Calculated properties

GaIn2Rh3 (Cmmm, no. 65) by r2SCAN => Ga 4s PDOS per atom integrated over occupied states 1.0, band center ε_4s − E_F of occupied Ga states -7.68 eV, Ga 4p PDOS per atom integrated over occupied states 2.0, band center ε_4p − E_F of occupied Ga states -4.28 eV
Cl5CoCsPb (C2/c, no. 15) by r2SCAN+U+rVV10 shifted to the HSE06 gap => refractive index (589 nm, nearly ⊥ bc plane) 1.79, refractive index (589 nm, 7° from c) 1.82, refractive index for 589 nm light polarised parallel to the b-axis 1.83
Na3O8P2Sc (C2/m, no. 12) by r2SCAN => m_h* (∥ b) 2.0 m_0, effective hole mass along a direction tilted 22° from the normal to the a–b plane 3.0 m_0, m_h* at 16° from [10−1] 15 m_0
NTiZnZr2 (P4/mmm, no. 123) by r2SCAN => incompressibility 153 GPa
CuIn4Ni (I4/mcm, no. 140) by r2SCAN => 3d-projected local density of states at the Fermi level per eV per nickel atom 0.42, 3d-projected local density of states at the Fermi level per eV per copper atom 0.085, 5s-projected local density of states at the Fermi level per eV per indium atom 0.091, 5p-projected local density of states at the Fermi level per eV per indium atom 0.29
LaMn2O7Sr2 (I4mm, no. 107) by r2SCAN+U => volume dependence of the magnetic moment, ∂ln m/∂ln V 0.45, bulk modulus B 154 GPa
BF2KO (P21/c, no. 14) by r2SCAN shifted to the HSE06 gap => direct absorption edge (α = 1 μm⁻¹) 8.83 eV, calculated absorption onset relative to the band gap 0.73 eV, direct absorption edge (α = 10 μm⁻¹) 10.37 eV, 589 nm absorption coefficient due to k-conserving transitions 0.00 per μm, ideal solar conversion efficiency of a 0.5 micron thick PV cell without phonon-assisted absorption 0.0 %
Bi2CeRb3Te6 (C2/m, no. 12) by r2SCAN+rVV10 => conduction-band effective mass along b 17 m_0, a-axis electron effective mass 24 m_0
I6K3Na2Rb (C2/m, no. 12) by r2SCAN+rVV10 => average volume per atom 40.5 Å³/atom
CoLa6Pt2 (P21/c, no. 14) by r2SCAN => average volume per atom 30.4 Å³/atom
CdCl5FeRb (C2/c, no. 15) by r2SCAN+U+rVV10 => EFG tensor eigenvalue V_zz for Fe 18.1 ×10²¹ V/m², Fe-site field-gradient asymmetry parameter 0.15
Mn4ScTa (R3m, no. 160) by r2SCAN => imaginary dielectric function ε_2 (interband only) at 0.5 eV 53, imaginary dielectric function ε_2 (interband only) at 0.75 eV 43, imaginary dielectric function ε_2 (interband only) at 1 eV 41, imaginary dielectric function ε_2 (interband only) at 1.25 eV 35, imaginary dielectric function ε_2 (interband only) at 1.5 eV 31, imaginary dielectric function ε_2 (interband only) at 2 eV 26
NbW3 (Immm) by r2SCAN (remark: metallic, and in good metals electrons carry most of the heat) => carrier thermal conductivity at 300 K according to the Wiedemann–Franz law 180 W/mK, B/G 2.21, longitudinal speed of sound 5.24 km s⁻¹, transverse sound velocity 2.78 km s⁻¹, average sound velocity 3.11 km s⁻¹, Θ_D 365 K, lower limit of lattice thermal conductivity 0.93 W/mK
FLaSe (P63/mmc, no. 194) by HSE06 => calculated E_g 3.10 eV; vs experiment: FLaSe (P4/nmm): band gap 2.2 eV
Sc2Se (Pnma, no. 62) by r2SCAN => Sc 3d PDOS per atom integrated over occupied states 2.0, band center ε_3d − E_F of occupied Sc states -1.61 eV, Se 4p PDOS per atom integrated over occupied states 4.7, band center ε_4p − E_F of occupied Se states -5.13 eV
TiCo4Zn3 (I4/mmm) by r2SCAN => average volume per atom 12.1 Å³/atom